Computed values

According to r²SCAN, TmPt3 (Pm-3m) has a V/N of 16.7 A^3/atom. Experimentally, it has a volume of 16.48 Å³/atom (diffraction). At the r²SCAN level, MoCr4Pt (F-43m) shows a spectral reflectance R(λ) at 450 nm of 63 %, a spectral reflectance R(λ) at 550 nm of 63 %, a spectral reflectance R(λ) at 633 nm of 63 % and a spectral reflectance R(λ) at 650 nm of 63 %. According to r²SCAN, cesium dihydrogen phosphate (CsH2PO4) (P21/c, No. 14) has a H–O nearest-neighbor distance of 1.00 angstrom, a P–O nearest-neighbor distance of 1.50 angstrom and a Cs–O nearest-neighbor distance of 3.12 angstrom. According to r²SCAN, GaMn2 (I4/mmm, No. 139) has an average atomic basin volume of manganese from Bader analysis of 13.5 Å^3 and an average atomic basin volume of gallium from Bader analysis of 16.5 Å^3.